DFT results

PBEsol run on Ti4Mo5 (Fmmm) finished: enthalpy of formation = -0.09 eV atom⁻¹
r²SCAN+D3(BJ) run on NbWS2Se2 (C2/m) finished: enthalpy of formation = -0.96 eV atom⁻¹
rSCAN run on AgCuAl₂Te₄ (I4̄2m) (remark: doubtful: it includes the strain energy of another functional's geometry) finished: enthalpy of formation = -0.42 eV atom⁻¹
r2SCAN run on YPtNi (P6̄2m) finished: enthalpy of formation = -0.82 eV atom⁻¹
LDA run on Zn4Si3GeO12 (P-1) (remark: doubtful: it includes the strain energy of another functional's geometry) finished: enthalpy of formation = -2.29 eV atom⁻¹
BEEF-vdW run on AlInB₄SbAs₅ (Cm) (remark: doubtful: it includes the strain energy of another functional's geometry) finished: enthalpy of formation = 0.22 eV atom⁻¹
HSE06 run on BaAgSb (I41md) (remark: doubtful: it includes the strain energy of another functional's geometry) finished: enthalpy of formation = -0.88 eV atom⁻¹
SevenNet-l3i5+D3(BJ) (machine-learned potential) run on HBiSe₂O₆ (Cmc2₁) finished: enthalpy of formation = -0.95 eV atom⁻¹
rev-vdW-DF2 run on ZrSn₃S₄Se₄ (C2/m) finished: enthalpy of formation = -0.60 eV atom⁻¹
vdW-DF2 run on Nb₂MoSiGe (Pmc2₁) finished: enthalpy of formation = -0.17 eV atom⁻¹
r2SCAN run on HfNi₅RuZn (Amm2) finished: enthalpy of formation = -0.15 eV atom⁻¹
r²SCAN+D3(BJ) run on Ca₂V₂O₇ (C2/m) finished: enthalpy of formation = -3.02 eV atom⁻¹; vs expt.: Ca2V2O7 (P-1): formation enthalpy -3083 kJ/mol (298 K, Kubaschewski's thermochemical tables)
r2SCAN run on Nb₄InTe₄Se₄ (F4̄3m) finished: enthalpy of formation = -0.76 eV atom⁻¹
TPSS run on W₂S₅O (I4/mmm) (remark: doubtful: it includes the strain energy of another functional's geometry) finished: enthalpy of formation = -0.25 eV atom⁻¹
vdW-DF-C09 run on MgLa₂HfO₆ (R3̄) (remark: doubtful: it includes the strain energy of another functional's geometry) finished: enthalpy of formation = -3.65 eV atom⁻¹
PET-OMat-S (machine-learned potential) run on GdCuGa₃ (I4mm) finished: enthalpy of formation = -0.50 eV atom⁻¹